optB86b-vdW gives NiTe2 [Pnnm] a volume of 22.6 Å³ per atom. When NiTe2 (P-3m1) is measured, the volume is 22.94 Å³/atom (diffraction).